| Formula | Symmetry | System | measured | Theory | Remark | Result |
|---|---|---|---|---|---|---|
| rock-salt LaTe | Fm-3m | - | density 6.68 g/cm³ (cubic, theoretical density) | r²SCAN | - | theoretical density 6.46 g/cm³; energy above the lowest-energy combination of other phases -105 meV atom⁻¹; energy of cohesion 4.94 eV per atom; density of states at the Fermi energy 0.71 per eV per atom |
| ScPt2In2 | Pmmn | (012) surface | - | r²SCAN+rVV10 | - | specific surface energy 1.35 J/m² |
| CdZn3S4 | P-43m | - | - | r²SCAN+rVV10 | - | total magnetic moment per atom 0.00 Bohr magnetons per atom |
| Li2CaGeO4 | I-42m | - | - | HSE06 | - | calculated E_g^dir 6.23 eV |
| FeSi4P4 | P1 | - | band gap 1.18 eV (powder, diffuse reflectance) | r²SCAN+rVV10 | - | calculated bandgap energy 1.28 eV |
| ScHfSn | P4/nmm | - | - | r²SCAN | - | bulk modulus 88 GPa |
| SrP2O6 | P2_1/c | - | SrP2O6 (amorphous): density 3.15 g/cm³ (melt-quenched glass) | r²SCAN | - | theoretical density 3.19 g/cm³; energy above the lowest-energy combination of other phases 7 meV atom⁻¹; energy of cohesion 5.57 eV per atom |
| Fe2GeO4 | Fd-3m | - | - | r²SCAN+U | - | calculated Kane energy at the minimum direct band gap 0.00 eV; calculated offset of the absorption edge above E_g 1.14 eV; Δn at 589 nm 0.014; refractive index at 589 nm 2.15 |
| Sc2In4O9 | P-3c1 | (0001) surface | - | r²SCAN | - | specific surface energy 1.37 J/m² |
| Ba2Mg3Si4 | C2/m | - | - | Meep, on r²SCAN | - | wire-grid polarisation extinction ratio for 365 nm light 33.7 dB; transmission of the wire grid at 365 nm 65 % |
| Ag3AsSe4 | Pmn2_1 | (101) surface | - | r²SCAN+rVV10 | - | specific surface energy 0.39 J/m² |
| Ba2CaGe2N2 | P21/m | elements: Ba and Ca | - | r²SCAN | - | formation energy E_f of the most favorable Ba–Ca swap defect 0.30 eV |
| MgHfPd | P4/nmm | - | - | r²SCAN | - | average interband ε_2 from 800 to 2500 nm 22.2; spectrally averaged (700–1350 nm) volume-normalised absorption of a small nanosphere in water 6.9 μm² per μm³; spectrally averaged (400–700 nm) volume-normalised absorption of a small nanosphere in water 13.7 μm² per μm³ |
| half-Heusler TiNiSn | F-43m | carriers: holes | - | HSE06 | - | minimum effective mass of holes over all directions at the HSE06 level 1.27 m₀; maximum effective mass of holes over all directions with the HSE06 hybrid functional 1.27 m₀; assured HSE06 hole DOS effective mass 3.86 m₀; valence-band N_v*K* at the HSE06 level 5.3; assured hole complexity factor calculated with the HSE06 hybrid functional 5.3; minimum vertical separation between the two highest valence bands near the VBM (HSE06) 0.00 eV |
| chalcopyrite ZnSiAs2 | I-42d | - | thermal conductivity 14 W/(m K) (300 K) | Boltzmann equation in r²SCAN | - | wave-like tunneling fraction of the lattice thermal conductivity at 300 K from the Boltzmann transport equation with r2SCAN 0.71 %; lattice thermal conductivity anisotropy ratio κ_max/κ_min at 300 K (BTE, r2SCAN) 1.08; lattice thermal conductivity along the least conductive direction at 300 K (BTE, r2SCAN) 20.80 W m⁻¹ K⁻¹; mean relative phonon linewidth at 300 K (BTE, r2SCAN) 0.46 %; average lattice thermal conductivity at 300 K (r2SCAN) 21.98 W m⁻¹ K⁻¹ |
| OsPt4 | R-3m | - | - | r²SCAN | - | bulk modulus 296 GPa |
| HfTa3C2 | P3m1 | (01-12) surface | - | r²SCAN | - | specific surface energy 2.43 J/m² |
| TiBi2H | R3m | - | - | r²SCAN | - | product of bulk resistivity and electron mean free path 13.4 10⁻¹⁶ Ω m²; ρ × λ (best axis) 9.0 10⁻¹⁶ Ω m²; transport spin polarization (negative if minority spins dominate) 0.00 % |
| ScPd | Pm-3m | (211) surface | - | r²SCAN | - | specific surface energy 1.45 J/m² |
| TaNbN | P4/nmm | - | - | r²SCAN | - | bulk modulus 269 GPa |
| HgTeO4 | C2/c | - | - | HSE06 | - | calculated bandgap energy 3.50 eV |
| Co3Sn2S2 | R-3m | - | - | r²SCAN | only rough, in a semimetal | ratio of the two largest principal plasma energies (smaller/larger) 1 |
| KCuO | I4/mmm | (001) surface | - | r²SCAN | - | specific surface energy 0.34 J/m² |
| kyanite (Al2SiO5) | P-1 | temperature: 300, grain: 20 | thermal conductivity 14.2 W/(m K) (kyanite, polycrystal, 298 K) | PBEsol | - | maximum directional κ_lat at T = 300 K from the phonon BTE with PBEsol force constants 25.29 W m⁻¹ K⁻¹; average lattice thermal conductivity of the isotopically pure crystal at 300 K (BTE, PBEsol) 22.12 W m⁻¹ K⁻¹; 4ph share of the total scattering rate of heat-carrying phonons in a PBEsol phonon BTE calculation at 300 K 2.1 %; Λ_50 (PBEsol phonon BTE, 300 K) 88.2 nm; κ_L along a at 300 K (PBEsol, phonon BTE) 23.11 W m⁻¹ K⁻¹; b-axis lattice thermal conductivity κ_lat at 300 K (PBEsol, phonon BTE) 20.58 W m⁻¹ K⁻¹ |
| CaIr2O6 | P-31m | - | - | r²SCAN | - | volume 12.9 Å³ per atom |
| Na4SnSe4 | P-42_1c | - | - | r²SCAN+rVV10 | - | formation energy -1.08 eV per atom |
| Mg2AsN3 | Cmc2_1 | - | - | r²SCAN | - | theoretical density 3.83 g/cm³; energy above the lowest-energy combination of other phases -139 meV atom⁻¹; energy of cohesion 4.10 eV per atom |
| InAlSeS2 | Cc | - | - | r²SCAN | - | theoretical density 3.81 g/cm³; energy above the lowest-energy combination of other phases 22 meV atom⁻¹; energy of cohesion 3.85 eV per atom |
| YRhGa | Pnma | - | - | linear response in r²SCAN | - | electron-phonon coupling constant 0.58 |
| Y3Au4Ga7 | C2/m | (001) surface | - | r²SCAN | - | specific surface energy 0.98 J/m² |
| Fe3Ni13 | P4/mmm | - | - | r²SCAN | - | volume 10.8 Å³ per atom |
| ordered Hg0.5Zn0.5BeSe2 | I-42m | - | - | r²SCAN+rVV10 | - | formation energy -0.68 eV per atom |